Formula, Symmetry, System, lab value, Method, Calculated bandgap energy [eV]
ordered MgSe₀.₂₅Te₀.₇₅, No. 160, fixed Mg₄STe₃ cell, -, DD-r²SCANH+SOC, 3.4
BaSi2, P4332, -1.2% biaxial strain in the (001) plane, "unstrained BaSi2 (orthorhombic BaSi2 type, Pnma): band gap 1.3 eV (300 K, indirect)", HSE06, 0.3
RbO, No. 64, -, -, DD-RSH-CAM, 6.2
GaPO4, C2221, -, GaPO4 (P3121): band gap 7.1 eV, r²SCAN, 5.3